At the r2SCAN+rVV10 level, Cu substituting for Mn in Rb2MnSe2 in Ibam (1 in 6) (remark: not the ground state) shows a theoretical largest gap near E_F of 1.799 eV and a theoretical energy separation between the highest filled and lowest empty states of 0.038 eV.

Measurements on LaVO4 (P21/c) find an optical gap of 3.4 eV (roughly, from a Tauc plot that assumes an indirect gap, at room temperature, by diffuse reflectance, on a polycrystal). At the HSE12 level, zircon-type LaVO4 shows a theoretical largest gap near E_F of 5.198 eV and a theoretical energy separation between the highest filled and lowest empty states of 5.198 eV.

At the HSE06 level, Cl substituting for O in Sr3GeO in Pnma (1 in 8) shows a theoretical largest gap near E_F of 1.042 eV and a theoretical energy separation between the highest filled and lowest empty states of 0.000 eV.

In experiments on undoped Ag2GeS3 (Cmc21), the band gap is 2.04 eV (powder, UV-vis diffuse reflectance). At the DD-RSH-CAM level, O substituting for S (next to 2 Ag and 2 Ge) in Ag2GeS3 in Cm (1 in 18) shows a theoretical largest gap near E_F of 2.254 eV and a theoretical energy separation between the highest filled and lowest empty states of 2.254 eV.

When undoped AgInS2 (I-42d) is measured, the band gap is 1.87 eV (300 K). At the HSE06 level, Si substituting for In in chalcopyrite AgInS2 in I-42d (1 in 8) shows a theoretical largest gap near E_F of 1.512 eV and a theoretical energy separation between the highest filled and lowest empty states of 0.000 eV.

According to optB88-vdW, Au substituting for Pt (site 2 of 2) in PtSi3As2 in P1 (1 in 6) has a theoretical largest gap near E_F of 0.245 eV and a theoretical energy separation between the highest filled and lowest empty states of 0.000 eV.

According to HSE06+D3(BJ), YHBrI in P-6m2 has a theoretical largest gap near E_F of 3.915 eV and a theoretical energy separation between the highest filled and lowest empty states of 3.915 eV.

At the LDA level, F substituting for O in a sheet of Pb2CdO2I2 (1 in 10) shows a theoretical largest gap near E_F of 2.364 eV and a theoretical energy separation between the highest filled and lowest empty states of 0.000 eV.

According to LDA, a neutral O vacancy (next to 3 Ge and 1 Mg) in Mg4Sn3Ge3O16 in P3m1 (26-atom cell) has a theoretical largest gap near E_F of 2.216 eV and a theoretical energy separation between the highest filled and lowest empty states of 2.216 eV.

According to GGA-PBEsol, Na substituting for Ca (site 3 of 3) in breyite (CaSiO3) in P-1 (1 in 6) has a theoretical largest gap near E_F of 4.824 eV and a theoretical energy separation between the highest filled and lowest empty states of 0.000 eV.

According to r²SCAN, YInGeS4 in P2_1, #4 has a theoretical largest gap near E_F of 1.808 eV and a theoretical energy separation between the highest filled and lowest empty states of 1.808 eV.

At the B3PW91 level, N substituting for O (site 2 of 7) in BaCoP2O7 in P-1 (7.14% N) shows a theoretical largest gap near E_F of 2.848 eV, a theoretical energy separation between the highest filled and lowest empty states of 2.848 eV, a net spin magnetisation per cell of 7 μB and a largest atomic spin magnetic moment of 2.937 μB.